compound & symmetry & system & theory & cell volume per atom [A^3/atom] & experimental value \\
\hline
Mo₆IrAl & Pm3̄ & - & LDA & 15 & - \\
Y₃IrAg₂ & P3̄m1 & - & LAK & 23 & - \\
BeHg₄Se₅ & I4̄ & biaxially strained by +1% in the (001) plane & vdW-DF2 & 30 & - \\
Mo₂IrRh & I4/mmm & - & optPBE-vdW & 15 & - \\
red lead (Pb₃O₄) & Pbam & - & LDA & 16 & Pb3O4 (P42/mbc): volume = 18.20 Å³/atom (293 K, diffraction) \\
Ag₅Mg & R32 & - & r2SCAN & 17 & - \\
Cd₂OS & P3m1 & P = 1 GPa & HSE06 & 20 & - \\
Zn2OS & Pmmn & - & HISS & 13 & - \\
Au₄SnSiBi₄ & Pm & - & PET-OMAD-S (machine-learned potential) & 25 & - \\
Ca₂P & Pnnm & - & PET-OMat-S (machine-learned potential) & 32 & - \\
Hg₂Zn₃Se₄Te & R3m & - & r2SCAN & 27 & - \\
ZrNbSb & I4/mmm & biaxially strained by +1% in the (100) plane & r2SCAN & 21 & - \\
Ag₂In₂Se₃S & Pm & +2% [010] uniaxial strain & HSE06 & 28 & - \\
Cu₂HfAs₂ & P3̄m1 & - & PBEsol & 17 & - \\
CH₅NO₂ & Pc & P = 1 GPa & LDA & 7 & - \\
Ti6MoWCo4 & I4/mmm & - & PBEsol & 14 & - \\
CoNiSn₄ & P4/mmm & - & AM05 & 19 & - \\
SrAuP & P6̄m2 & - & BEEF-vdW & 24 & - \\
Al2O3 & P63/mmc & at 4 GPa & PET-OMat-S (machine-learned potential) & 9 & Al2O3 (R-3c) at ambient pressure: volume = 8.49 Å³/atom (298 K, diffraction) \\
In₂GeS & I4̄2d & - & LDA & 26 & - \\
Sc₄AsSe₃ & Cmmm & biaxially strained by +2% in the (001) plane & PBEsol & 20 & - \\
Mg₄CdZnO₆ & C2/m & - & r2SCAN & 10 & - \\
MgY₂Ni & Cmmm & - & HSE06 & 24 & - \\
In₂AlAs₂Sb & Imm2 & - & r2SCAN & 29 & - \\